Computed values

Measurements on HfB2O5 (P21/c) find a bulk modulus of 223 GPa (single crystal, synchrotron single-crystal X-ray diffraction in a diamond anvil cell). We ran r2SCAN+D3 on β-HfB2O5 and found that its incompressibility is 243 GPa.
We ran RPBE on Mo2BC [Cmcm] and found that its incompressibility is 306 GPa.
Experiment gives Bi2S3 (Pnma) a bulk modulus of 36.6 GPa (pressure-volume equation of state). When bismuthinite (Bi2S3) [Pnma] is calculated with r2SCAN+D4, the incompressibility is 34 GPa.
When CaMoO4 (I41/a) is measured, the bulk modulus is 83 GPa. When scheelite-type CaMoO4 [I4_1/a] is calculated with LAK, the incompressibility is 89 GPa.
In experiments on CrOCl (Pmmn), the bulk modulus is 29 GPa (orthorhombic FeOCl-type layered ambient phase, single crystal, single-crystal x-ray diffraction in diamond anvil cell). When CrOCl [Pmmn] is calculated with r2SCAN, Reuss's bound, as under hydrostatic pressure, the incompressibility is 15 GPa.
When K2Cd(CN)4 [Fd-3m] is calculated with revPBE, the incompressibility is 12 GPa.
We ran LAK on spinel FeV2O4 and found that its incompressibility is 194 GPa.
We ran optB86b-vdW on Bi2Ge3O9 [P6_3/m] and found that its incompressibility is 53 GPa.
When Bi2Te3 (R-3m) is measured, the bulk modulus is 37.4 GPa (at room temperature). When rhombohedral Bi2Te3 [R-3m] is calculated with vdW-DF-cx, the incompressibility is 32 GPa.
Experiment gives V3Ge (Pm-3n) a bulk modulus of 170 GPa (300 K). We ran vdW-DF3-opt2 on A15 V3Ge [Pm-3n] and found that its incompressibility is 194 GPa.
Measurements on PbCrO4 (P21/c) find a bulk modulus of 57 GPa (powder, 295 K, X-ray diffraction in a diamond cell). We ran r2SCAN, Reuss's bound at 300 K on PbCrO4 [P21/c] and found that its incompressibility is 40 GPa.
When CsMnBr3 [P6_3/mmc] is calculated with RPBE, the incompressibility is 8 GPa.
When ScF3 (Pm-3m) is measured, the bulk modulus is 61 GPa (290 K, neutron powder diffraction). We ran r2SCAN0 on ReO3-type ScF3 and found that its incompressibility is 103 GPa.
Experimentally, Mg2Ge (Fm-3m) has a bulk modulus of 54.6 GPa (single crystal, from measured single-crystal elastic constants). We ran DFT-r2SCAN on antifluorite Mg2Ge and found that its incompressibility is 57 GPa.
In the lab, Ge (Fd-3m) shows a bulk modulus of 77 GPa (298 K). When diamond-cubic Ge [Fd-3m] is calculated with PBEsol, Reuss's bound at 300 K, on the crystal relaxed again in that, the incompressibility is 65 GPa.
Measurements on BeAl2O4 (Pnma) find a bulk modulus of 242 GPa (chrysoberyl, single crystal, isothermal, pressure derivative assumed 4, static compression). When BeAl2O4 [Pnma] is calculated with PBEsol, Reuss's bound at 300 K, on the crystal relaxed again in that, the incompressibility is 214 GPa.
In experiments on MnF2 (P42/mnm), the bulk modulus is 88.47 GPa (rutile, 300 K, isothermal, Hill average of single-crystal constants, pulse ultrasonic). We ran r2SCAN+D4 on rutile MnF2 and found that its incompressibility is 99 GPa.
In experiments on CsPbCl3 (Pm-3m), the bulk modulus is 20.5 GPa (cubic perovskite, 323 K, adiabatic, from single-crystal constants, pulse ultrasonic elastic constants). When cubic perovskite CsPbCl3 is calculated with optB88-vdW, the incompressibility is 25 GPa.
Experiment gives V2GeC (P63/mmc) a bulk modulus of 165 GPa (MAX phase). When V2GeC MAX phase is calculated with vdW-DF-cx, the incompressibility is 195 GPa.
In the lab, NiSi (Pnma) shows a bulk modulus of 165 GPa (powder, 300 K, synchrotron X-ray diffraction in a diamond anvil cell). We ran PBE+D3 on MnP-type NiSi and found that its incompressibility is 176 GPa.
In the lab, Ti2GaN (P63/mmc) shows a bulk modulus of 189 GPa (powder, synchrotron XRD in a diamond anvil cell to 50 GPa). We ran PBE+D3 on Ti2GaN [P63/mmc] and found that its incompressibility is 173 GPa.
As measured, BaMgF4 (Cmc21) has a bulk modulus of 60.65 GPa (orthorhombic, 293 K, adiabatic, Hill average of measured single-crystal constants, ultrasonic pulse). We ran PET-OMat, Reuss's bound at 300 K, on a structure that the potential relaxed and DFT didn't on BaMgF4 [Cmc2_1] and found that its incompressibility is 52 GPa.
When MgIn2S4 [Imma] is calculated with DFT (LDA), the incompressibility is 77 GPa.
Measurements on ZnGa2O4 (Fd-3m) find a bulk modulus of 233 GPa (spinel). We ran HSE06+D3 on spinel ZnGa2O4 [Fd-3m] and found that its incompressibility is 205 GPa.
Experimentally, ZnCO3 (R-3c) has a bulk modulus of 124 GPa (compression equation of state). When calcite-type ZnCO3 is calculated with PBEsol, Reuss's bound, as under hydrostatic pressure, the incompressibility is 125 GPa.
In the lab, AgGaS2 (I-42d) shows a bulk modulus of 66.8 GPa. We ran vdW-DF-cx on chalcopyrite AgGaS2 [I-42d] and found that its incompressibility is 69 GPa.
We ran AM05, Reuss's bound, as under hydrostatic pressure on CsTi3Bi5 [P6/mmm] and found that its incompressibility is 14 GPa.
When PbFeO(BO3) [Pnma] is calculated with PBE+U, Reuss's bound, as under hydrostatic pressure, the incompressibility is 39 GPa.
Experimentally, CdTe (F-43m) has a bulk modulus of 42.1 GPa. We ran revPBE+D3 on zinc-blende CdTe [F-43m] and found that its incompressibility is 41 GPa.
In the lab, Be4Si2O7(OH)2 (Cmc21) shows a bulk modulus of 70 GPa (bertrandite, single crystal, isothermal, static compression). When Be4Si2O7(OH)2 [Cmc21] is calculated with PBE0, Reuss's bound, as under hydrostatic pressure, the incompressibility is 76 GPa.
We ran r2SCAN+D3 on half-Heusler TiCoSb [F-43m] and found that its incompressibility is 161 GPa.
When LaTe (Fm-3m) is measured, the bulk modulus is 60.6 GPa. When rock-salt LaTe is calculated with r2SCAN+D3, the incompressibility is 61 GPa.